We ran MACE-MPA-0+D3(BJ) (machine-learned potential) on HfZrSiGeO8 (I-4) and found that its GH is 95.64 GPa, its Hill-averaged Young's modulus is 251.6 GPa, its elastic stiffness coefficient c11 is 400.7 GPa, its elastic stiffness coefficient c12 is 170.5 GPa, its elastic stiffness coefficient c13 is 149.3 GPa and its elastic stiffness coefficient c33 is 322.1 GPa.
We ran PET-OMAD-S (machine-learned potential) on Ta3Nb (Cmmm) and found that its GH is 23.20 GPa, its Hill-averaged Young's modulus is 66.55 GPa, its Poisson's ratio from the Hill-averaged bulk and shear moduli is 0.434, its polycrystalline P-wave velocity is 3.650 km s⁻¹, its polycrystalline transverse sound velocity is 1.246 km s⁻¹ and its Debye temperature (elastic) is 162.0 K. When Nb0.25Ta0.75 (alloy, Im-3m) is measured, the Debye temperature is 260 K.
We ran MACE-MPA-0 (machine-learned potential) on ScZnAlO4 (R3m) and found that its GH is 22.38 GPa, its Hill-averaged Young's modulus is 63.93 GPa, its elastic stiffness coefficient c11 is 196.1 GPa, its elastic stiffness coefficient c12 is 176.5 GPa, its elastic stiffness coefficient c13 is 82.21 GPa and its elastic stiffness coefficient c33 is 264.8 GPa.
When Al2Ga2MgZnO8 (Imm2) is calculated with MACE-MPA-0 (machine-learned potential), the GH is 83.30 GPa, the Hill-averaged Young's modulus is 215.6 GPa, the maximum zone-centre vibrational frequency of the computational cell is 685.9 cm⁻¹, the formation energy referenced to the Imma phases of AlGaZnO4 and AlGaMgO4 is -2.651 meV atom⁻¹, the Poisson's ratio from the Hill-averaged bulk and shear moduli is 0.294 and the polycrystalline P-wave velocity is 7.753 km s⁻¹.
We ran MACE-MPA-0 (machine-learned potential) on Sn3MgO4 (P-1) and found that its GH is 13.30 GPa, its Hill-averaged Young's modulus is 35.00 GPa, its maximum zone-centre vibrational frequency of the computational cell is 507.7 cm⁻¹, its Poisson's ratio from the Hill-averaged bulk and shear moduli is 0.316, its polycrystalline P-wave velocity is 3.173 km s⁻¹ and its polycrystalline transverse sound velocity is 1.645 km s⁻¹.
When MgCdO2 (P4/mmm) is calculated with PBEsol, the GH is 69.55 GPa, the Hill-averaged Young's modulus is 180.7 GPa, the Poisson's ratio from the Hill-averaged bulk and shear moduli is 0.299, the polycrystalline P-wave velocity is 6.338 km s⁻¹, the polycrystalline transverse sound velocity is 3.392 km s⁻¹ and the Debye temperature (elastic) is 498.5 K.
When zinc-blende HfC (F-43m) is calculated with LDA, the GH is 22.53 GPa, the Hill-averaged Young's modulus is 64.84 GPa, the elastic stiffness coefficient c11 is 183.3 GPa, the elastic stiffness coefficient c12 is 173.9 GPa and the elastic stiffness coefficient c44 is 54.61 GPa. Experimentally, HfC (Fm-3m) has a Young's modulus of 424.4 GPa (298 K, density 11.94 g/cm3). Experimentally, HfC (NaCl type, Fm-3m) has a shear modulus of 182 GPa (298 K, sample density 11.94 g/cm3, not fully dense).
We ran PBEsol on La2Zr2O7 (Fd-3m) and found that its GH is 87.76 GPa, its Hill-averaged Young's modulus is 224.5 GPa, its elastic stiffness coefficient c11 is 279.0 GPa, its elastic stiffness coefficient c12 is 114.5 GPa and its elastic stiffness coefficient c44 is 91.63 GPa. As measured, it has a shear modulus of 94.2 GPa (pyrochlore, ceramic, 298 K, fully dense value, ultrasonic pulse-echo) and a Young's modulus of 236.2 GPa (polycrystal, 95.5% dense, pulse-echo).
When CdZnGeO4 (Pmma) is calculated with PBEsol, the GH is 60.65 GPa, the Hill-averaged Young's modulus is 161.2 GPa, the maximum zone-centre vibrational frequency of the computational cell is 754.4 cm⁻¹, the Poisson's ratio from the Hill-averaged bulk and shear moduli is 0.329, the polycrystalline P-wave velocity is 6.147 km s⁻¹ and the polycrystalline transverse sound velocity is 3.103 km s⁻¹.
We ran PBE on Hg2TeSe (P-4m2) (remark: doubtful) and found that its GH is 11.41 GPa, its Hill-averaged Young's modulus is 31.07 GPa, its Poisson's ratio from the Hill-averaged bulk and shear moduli is 0.362, its polycrystalline P-wave velocity is 2.671 km s⁻¹, its polycrystalline transverse sound velocity is 1.243 km s⁻¹ and its Debye temperature (elastic) is 128.4 K.
When Nb2AsP (Cm) is calculated with PET-OMat-S (machine-learned potential), the GH is 96.86 GPa, the Hill-averaged Young's modulus is 244.7 GPa, the Poisson's ratio from the Hill-averaged bulk and shear moduli is 0.263, the polycrystalline P-wave velocity is 6.505 km s⁻¹, the polycrystalline transverse sound velocity is 3.689 km s⁻¹ and the Debye temperature (elastic) is 474.8 K.
When ZnCd5S2Se4 (R3) is calculated with Stillinger-Weber (force field), the GH is 33.97 GPa, the Hill-averaged Young's modulus is 85.33 GPa, the elastic stiffness coefficient c11 is 103.0 GPa, the elastic stiffness coefficient c12 is 35.69 GPa, the elastic stiffness coefficient c13 is 33.53 GPa and the elastic stiffness coefficient c33 is 113.5 GPa.